hexagonal InSH [P-6m2] by r²SCAN -> atomic volume 14.5 Å3/atom
Ta3Ag2 [Fmmm] by GGA-PBEsol -> average DOS within approximately ±0.4 eV of the Fermi level 0.588 states/eV per atom, maximum phonon frequency at Γ (simulation cell) 186.5 cm^-1
trigonal Ga₅In₃Se₅S₃ [P3m1], +0.75% biaxial strain in the (0001) plane by rVV10 -> calculated E_g 0.20 eV
Ba2AuP [R-3m] by DFT-LDA (remark: doubtful: it includes the strain energy of another functional's geometry) -> energy relative to the Fm-3m phase 82.31 meV atom⁻¹
monoclinic GaBrI₂ [C2/m], at 1.5 GPa by HSE06+D3 -> cell parameter a 12.92 angstrom, unit-cell parameter b 7.319 angstrom, cell length c 7.776 angstrom, ρ 4.561 g/cc, mean NN distance 2.465 angstrom, minimum first-shell distance around I 2.460 angstrom
PtPdNi2Si2 [P4mm], +1.6% uniaxial strain along [001], other dimensions held by r²SCAN -> room-temperature resistivity 12.7 μΩ·cm
Na2CdThTe4 [P2/m] by PET-MAD-S 1.6 (machine-learned potential) -> bulk elastic modulus 29 GPa
tetragonal RhPtB₂ [I-4m2], at 4.5 GPa by r2SCAN+SOC -> average DOS within approximately ±0.2 eV of the Fermi level 0.459 states/eV per atom, mean carrier speed at the Fermi energy 4.844 10⁵ m/s
tetragonal Al₂ZnZr [P4/mmm] by HSE -> average DOS within approximately ±0.2 eV of the Fermi level 0.200 states/eV per atom
rhombohedral BiLi₂NaBr₆ [R-3] by PBEsol+D3(BJ) -> formation energy -1.54 eV per atom
monoclinic ordered Zr₀.₅Ti₀.₅Se₂ [P2/m] by r2SCAN+D3(BJ) -> atomic volume 23.7 Å3/atom [measured: volume 23.13 Å³/atom (diffraction)]
hexagonal beryllia [P6₃/m], at 1.5 GPa by GGA-PBEsol -> atomic volume 8.1 Å3/atom [measured: BeO (P63mc) at ambient pressure: volume 6.90 Å³/atom (diffraction)]